Task: estimate the DFT-r2SCAN result for ordered GaP$_{0.25}$As$_{0.5}$Sb$_{0.25}$ (space group Amm2, #38).
Answer: a 4.052 Å, unit-cell edge length b 8.118 Å and lattice constant c 11.46 Å

Task: estimate the r2SCAN+SOC result for the Au$_{2}$Ni$_{4}$Si$_{7}$ (001) surface (space group C2/m, #12) (14.9 Å slab) (remark: doubtful: it includes the strain energy of another functional's geometry).
Answer: specific surface energy 1.9 J/m^2

Task: estimate the DFT-HSE06 result for the InNa$_{5}$S$_{4}$ (001) surface (space group P2$_{1}$/m, #11) (15.6 Å slab).
Answer: calculated band-gap energy 3.2 eV

Q: What does r2SCAN+SOC give for the WK$_{3}$S$_{4}$ (001) surface (space group I-43m, #217) (15.2 Å slab)?
A: The work function φ is 3.2 eV.

Task: estimate the DFT-PBEsol result for the Al$_{4}$Mo$_{2}$Sc (101) surface (space group I4/mmm, #139) (12.3 Å slab).
Answer: specific surface energy 1.9 J/m^2

Q: What does DFT-HSE06 give for KTaO3 (space group Pm-3m)?
A: The G$_{H}$ is 137.7 GPa, the VRH-averaged elastic modulus E is 339.9 GPa, the C11 is 469.4 GPa, the C12 is 85.78 GPa, the C44 is 110.0 GPa and the isotropic Poisson ratio (VRH) is 0.235.
In experiments on it, the shear modulus is 124 GPa, the Young's modulus is 316 GPa, the C11 is 393.6 GPa, the C12 is 102.7 GPa (cubic perovskite, single crystal, Brillouin scattering), the C44 is 107.1 GPa and the Poisson's ratio is 0.27.

Q: What does DFT (LDA) give for a neutral Sr self-interstitial ($\mathrm{Sr_{i}}$) in Pd$_{8}$PtSr$_{3}$ (space group C2/m, #12) (pure-element reservoirs, 36-atom supercell) (remark: doubtful: it includes the strain energy of another functional's geometry)?
A: The energy of formation is 0.6 eV.

Q: What does DFT-r2SCAN give for HgCu$_{2}$GeTe$_{2}$S$_{2}$ (space group Fmm2, #42)?
A: The density is 6.177 g/cm^3, the average nearest-neighbor distance is 2.423 Å, the a is 8.294 Å, the unit-cell edge length b is 8.337 Å, the lattice constant c is 11.19 Å and the average distance from S to its 4 nearest neighbors is 2.416 Å.

Q: What does MS-PBEl give for the Bi$_{2}$Se$_{3}$ (0001) surface (space group R-3c, #167) (6.5 Å slab)?
A: The E$_{vac}$ − E$_{VBM}$ is 4.9 eV.

Q: What does DFT-PBEsol give for the (11-20) surface of YPd2Si (space group P63/mmc) (10.6 Å film)?
A: The specific surface energy is 1.6 J/m^2.

Q: What does SG4 give for Al$_{2}$Cu$_{3}$Ti (space group P6$_{3}$/mmc, #194)?
A: The calculated band-gap energy is 0.0 eV.

Q: What does DFT-HSE06 give for a Ti-for-Al substitution (TiAl) in AlCuCl$_{4}$ (space group I-4, #82) (1 in every 5 substituted) (remark: doubtful)?
A: The calculated max. energy gap near E$_{F}$ is 2.555 eV.
In experiments on undoped AlCuCl4 (P-42c), the optical gap is 4.39 eV (powder, diffuse reflectance).

Q: What does DFT-PBEsol give for the VCaGe$_{3}$ (10-10) surface (space group P6$_{3}$/mmc, #194) (5.3 Å slab)?
A: The work function φ is 4.1 eV.

Q: What does r2SCAN+D3(BJ) give for NbS$_{2}$ (space group R-3m, #166)?
A: The D(E) averaged from about 0.2 eV below to about 0.2 eV above E$_{F}$ is 0.607 states/eV per atom and the avg. Fermi velocity v$_{F}$ is 4.443 10⁵ m/s.

Q: What does DFT-PBEsol give for the RbCs$_{2}$I$_{3}$ (100) surface (space group Immm, #71) (8.0 Å slab)?
A: The electron affinity is 1.7 eV.

Task: estimate the DFT-HSE06 result for a Se-for-Te substitution (SeTe) (site 1 of 4) in MoTiTe$_{4}$ (space group P-3m1, #164) (1 in every 24 substituted) (remark: doubtful: it includes the strain energy of another functional's geometry).
Answer: substitution energy E$_{sub}$ -0.8 eV